DFT results

Cs<sub>2</sub>U<sub>3</sub>Ge<sub>2</sub>O<sub>13</sub> [R-3m] / r2SCAN+U / volume: 18.1 Å³ per atom
Ba<sub>3</sub>Ca<sub>2</sub>Ti<sub>2</sub>O<sub>9</sub> [R-3m] / r2SCAN / volume: 14.6 Å³ per atom
Cu5Mn4F18 [C2] / r2SCAN / energy of formation: -2.30 eV per atom
Mn<sub>2</sub>FeRh<sub>3</sub>Si<sub>2</sub> [R3m] / r2SCAN / volume: 12.6 Å³ per atom
defect chalcopyrite MgGa<sub>2</sub>Se<sub>4</sub> / r2SCAN+rVV10 / energy of formation: -0.93 eV per atom
NiV2Se4 [C2/m], double counting: fixed, kelvin: 600 / PBEsol+DMFT at 600 K with a fixed double counting, paramagnetic / paramagnet's gap by DMFT: 0.0 eV / mass enhancement by DMFT: 2.8 / electronic heat capacity coefficient γ by DMFT, per formula unit: 53.9 mJ/(mol K²) / paramagnet's largest lasting local moment along one axis by DMFT: 1.5 μB / largest instantaneous local moment along one axis by DMFT: 2.29 μB
BaCd(CO<sub>3</sub>)<sub>2</sub> [R-3] / HSE06 / calculated band gap: 5.46 eV
Bi3O4Cl [P4/mmm] / a learned potential, on a structure that the potential relaxed and DFT didn't / volume by a learned potential, on a structure that it relaxed and DFT didn't: 16.89 Å³ per atom / formation energy by a learned potential, on a structure that it relaxed and DFT didn't: -1.240 eV per atom / energy above rivals by a learned potential, on a structure that it relaxed and DFT didn't: 8 meV per atom [measured: Bi3O4Cl (C2/c): volume 18.66 Å³/atom (293 K, diffraction)]
TcN [Imm2] / r2SCAN / shear modulus: 58 GPa / Young's modulus: 162 GPa
Hf<sub>3</sub>Ni<sub>2</sub>Ru<sub>2</sub>Si<sub>4</sub> [Imm2] / r2SCAN / shear modulus: 103 GPa / Young's modulus: 264 GPa
Si<sub>4</sub>BiAs<sub>5</sub> [Cm] / HSE06 / calculated least direct gap: 1.81 eV
CoFe<sub>2</sub>SnO<sub>6</sub> [R3] / r2SCAN+U / density: 5.94 g/cm³ / energy above competing phases: 48 meV/atom